Calculated properties

| crystal | symmetry | system | method | remark | calculated least direct gap [eV] | observed |
|---|---|---|---|---|---|---|
| cubic spinel CdIn2O4 | - | single point on the r2SCAN geometry | QSGW | - | 4.20 | - |
| CdCl2-type MnCl2 | - | - | r2SCAN0 | - | 6.52 | - |
| chalcopyrite CdGeP2 | - | - | HSE06 hybrid DFT | - | 1.67 | band gap = 1.8 eV |
| Cs2Hg3S4 | #72 | - | HSE06+D3 | - | 2.91 | band gap = 2.81 eV (direct) |
| K2Sn2S5 | #15 | - | HSEsol | - | 2.68 | - |
| RbPb2Br5 | I4/mcm | on the r2SCAN+rVV10 structure | DD-r2SCANH with spin-orbit coupling | - | 4.11 | optical gap = 3.42 eV (polarized optical absorption edge) |
| CaTe2O5 | #14 | - | HSE06+D3 | - | 4.73 | - |
| post-perovskite CaIrO3 | - | - | HSE06 hybrid DFT | - | 1.51 | - |
| beta-LiGaO2 | - | single point on the r2SCAN geometry | HLE17 | - | 4.46 | band gap = 5.6 eV (orthorhombic) |
| Li2In2GeS6 | #9 | single point on the r2SCAN geometry | HISS | - | 3.57 | band gap = 3.45 eV |
| vacancy-ordered double perovskite Cs2SnBr6 | #225 | lattice parameters and atomic positions from r2SCAN+rVV10 | HSE06 with spin-orbit coupling | - | 2.25 | - |
| antifluorite K2Se | - | lattice parameters and atomic positions from r2SCAN+rVV10 | HSE06 with spin-orbit coupling | - | 3.09 | - |
| MgAl2O4 spinel | - | single point on the r2SCAN geometry | LC-ωPBE | - | 12.85 | - |
| CsB3O5 | #19 | single point on the r2SCAN geometry | B3LYP | - | 7.53 | optical gap = 7.42 eV (absorption edge) |
| LiNiPO4 | Pnma | - | PBE0 | - | 6.43 | optical gap = 5.1 eV (powder, main absorption edge in diffuse reflectance) |
| Ba3V4O13 | #15 | - | BLYP | it relaxed far from the starting structure | 2.89 | - |